DFT results

Task: estimate the HSE result for a 2D slab of AlCrBr6.
Answer: electron affinity 4.3 eV

In experiments on InN (P63mc), the Debye temperature is 660 K (298 K).
Q: What does GGA-PBE give for zincblende indium nitride?
A: The isotropic aggregate V_S is 2.807 km s⁻¹ and the θ_D from elastic constants is 371.1 K.

Task: estimate the GGA-PBE result for rhombohedral CdSnTe2 (R-3m, No. 166) (at 3 GPa).
Answer: density of electronic states g(E) within roughly 0.2 eV on either side of the Fermi level 0.277 states/eV per atom and average Fermi velocity 7.027 10⁵ m/s

Q: What does GGA-PBEsol give for LaScTiBiO6 (Pm) (at 6 GPa)?
A: The maximum first-shell bond length around oxygen is 2.199 Å and the volume change is -4.846 %.

Task: estimate the PET-OMAD-S (machine-learned potential) result for NbZr3N4 (Cmmm) (+4.5% shear strain between [001] and [100]).
Answer: energy difference ΔE with respect to the unstrained lattice 16.05 meV per atom and shear stress τ 10.03 GPa

Task: estimate the MS2 result for MnP-type nickel germanide.
Answer: density of electronic states g(E) within roughly 0.2 eV on either side of the Fermi level 0.277 states/eV per atom

As measured, unstrained Bi2Al4O9 (Pbam) has a volume of 11.91 Å³/atom (300 K, diffraction).
Task: estimate the GGA-PBEsol result for Bi2Al4O9 (Pbam) (-1.5% biaxial strain in the (001) plane).
Answer: average volume per atom 12 Å^3/atom

Q: What does LDA give for trigonal ordered Ga0.5Al0.5As0.5Sb0.5 (P3m1, No. 156)?
A: The lowest Γ-point phonon frequency excluding acoustic modes (imaginary reported as negative) is 53.21 cm-1.

Task: estimate the SevenNet-l3i5 (machine-learned potential) result for tetragonal ordered PbTi0.5Hf0.5O3 (P4/mmm, No. 123) (remark: without LO-TO splitting).
Answer: highest-frequency Γ mode without LO–TO splitting 770 cm-1

Task: estimate the LDA result for B2 cobalt monosilicide.
Answer: net magnetization 0.1 μ_B/atom

Task: estimate the GGA-PBEsol result for orthorhombic SnReS2Te2 (Imm2, No. 44) (-0.5% biaxial strain in the (100) plane).
Answer: density of electronic states g(E) within roughly 0.4 eV on either side of the Fermi level 0.408 states/eV per atom, energy difference ΔE with respect to the unstrained lattice 0.225 meV per atom and mean in-plane normal stress in the tension-positive convention -0.264 GPa

Q: What does MACE-MPA-0 (machine-learned potential) give for orthorhombic AlIn2Sb3 (Imm2, No. 44) (on the lattice of Ga2AlSb3) (remark: without LO-TO splitting)?
A: The highest-frequency Γ mode without LO–TO splitting is 345 cm-1.

Task: estimate the GGA-PBEsol result for monoclinic TaLa2SbO8 (Cm, No. 8) (+1% biaxial strain in the (010) plane).
Answer: maximum first-shell bond length around oxygen 2.103 Å and strain component in the direction normal to (010) -0.495 %

Q: What does GGA-PBE give for tetragonal ordered SrHf0.5Zr0.5O3 (P4/mmm, No. 123)?
A: The unit-cell parameter a is 4.156 Å, the cell parameter along the c axis is 8.315 Å, the theoretical density is 6.253 g cm⁻³ and the average nearest-neighbor distance is 2.245 Å.

Q: What does GGA-PBE give for cubic Sr3AsBi (Pm-3m, No. 221) (at 3 GPa)?
A: The average volume per atom is 37 Å^3/atom.

Q: What does GGA-PBE give for orthorhombic In4Ni2Ho2Lu3 (Pbam, No. 55)?
A: The average volume per atom is 23 Å^3/atom.